Computed values

crystal	symmetry	case	method	result	observed
cubic rubidium thallium aluminum fluoride (RbTl₂AlF₆)	Fm3̄m	-	r²SCAN0	cell volume per atom 17.2 Å³/atom	-
monoclinic rubidium chromium chloride (RbCrCl₃)	C2/c	-	r²SCAN	total magnetic moment per atom 0.00 μB per atom	-
sulvanite-type copper tantalum selenide	-	-	GGA-PBE	total magnetic moment per atom 0.00 μB per atom	-
monoclinic C₂SSr₂	C2/m	-	r²SCAN	cell volume per atom 22.7 Å³/atom	-
KNa2Be3Sb3	P-6m2	-	HSEsol	total magnetic moment per atom 0.00 μB per atom	-
LuScO3	Pnma	-	HSE06	theoretical direct gap Eg^dir 6.52 eV	-
orthorhombic CoO(OH) (cobalt oxyhydroxide)	Pnma	NSP calculation	r²SCAN+U	theoretical energy gap 2.58 eV	-
monoclinic neptunium platinum silicide (Np₂Pt₃Si₄)	P2₁/c	-	r²SCAN	ρ_calc 12.14 g/cm³; energy above the lowest-energy combination of other phases 233 meV per atom; cohesive energy Ec 5.71 eV/atom; N(EF) 0.40 per eV per atom	-
NiZnAs	F-43m	-	r²SCAN	ρ_calc 7.47 g/cm³; energy above the lowest-energy combination of other phases 2 meV per atom; cohesive energy Ec 3.25 eV/atom; N(EF) 0.45 per eV per atom	-
tetragonal Ca(NH₂)₂ (calcium amide)	I4₁/amd	-	DD-RSH-CAM	theoretical excess of the smallest direct bandgap over the fundamental bandgap at the DD-RSH-CAM level 0.18 eV	-
hexagonal uranium hafnium boride (UHf₂B₆)	P6/mmm	-	GGA-PBE	cell volume per atom 10.4 Å³/atom	-
rhombohedral B₆CuS₃	R3̄	-	GGA-PBE	ρ_calc 3.06 g/cm³; energy above the lowest-energy combination of other phases 75 meV per atom; cohesive energy Ec 5.16 eV/atom	-
triclinic tantalum technetium oxide (TaTcO₄)	P1̄	NSP calculation	r²SCAN	cell volume per atom 11.1 Å³/atom	-
monoclinic lead gallium chloride (Pb₂GaCl₇)	P2₁/m	-	r²SCAN+rVV10	total magnetic moment per atom 0.00 μB per atom	-
monoclinic barium ruthenium zinc arsenide (Ba₂RuZn₃As₄)	C2/m	-	r²SCAN	ρ_calc 6.40 g/cm³; energy above the lowest-energy combination of other phases 145 meV per atom; cohesive energy Ec 3.31 eV/atom; N(EF) 0.30 per eV per atom	-
cubic intermetallic ErCu₂In	Fm3̄m	-	r²SCAN	E_form -0.38 eV/atom	-
orthorhombic magnesium thorium selenide (MgThSe₃)	Pnma	-	r²SCAN+rVV10	E_form -1.79 eV/atom	-
MnPd5P	P4/mmm	-	r²SCAN	maximum atomic magnetic moment μ_max 4.26 μB; magnetic polarization J 0.52 T; unsigned degree of spin polarisation at EF 36 %; min(E_non-FM) − EFM 17 meV per magnetic atom	saturation moment per atom 0.5714 μB (anti-CeCoIn5-type tetragonal, powder, 2 K, isothermal magnetization)
hexagonal BiSCl (bismuth sulfochloride)	P6₃mc	-	r²SCAN+rVV10	cell volume per atom 28.0 Å³/atom	BiSCl (Pnma): volume 25.33 Å³/atom (diffraction)
trigonal CCl₂Cr₂	P3̄m1	-	r²SCAN	total magnetic moment per atom 0.00 μB per atom	-
cubic K₂BeF₄ (potassium tetrafluoroberyllate)	F4̄3m	-	HSE06	theoretical direct gap Eg^dir 7.62 eV; ρ_calc 2.52 g/cm³; energy above the lowest-energy combination of other phases 279 meV per atom	-
elpasolite F₆GdNaRb₂	-	-	GGA-PBE	cell volume per atom 18.8 Å³/atom	-
rhombohedral AsTe₂Tl	R3̄m	-	r²SCAN+rVV10	ρ_calc 7.33 g/cm³; energy above the lowest-energy combination of other phases 16 meV per atom; cohesive energy Ec 2.73 eV/atom	-
OsCl4	I4/mmm	-	r²SCAN+rVV10	cell volume per atom 23.2 Å³/atom	-